[DFT-r2SCAN] cubic U₃Si: G-modulus = 78.4 GPa, E = 198 GPa, Poisson's ratio = 0.26, density = 16.1 g cm⁻³, B = 141 GPa, elastic anisotropy index Aᵁ = 2.8; vs observed: U3Si (I4/mcm): Young's modulus 189.27 GPa (293 K), density 15.6 g/cm³, bulk modulus 101.8 GPa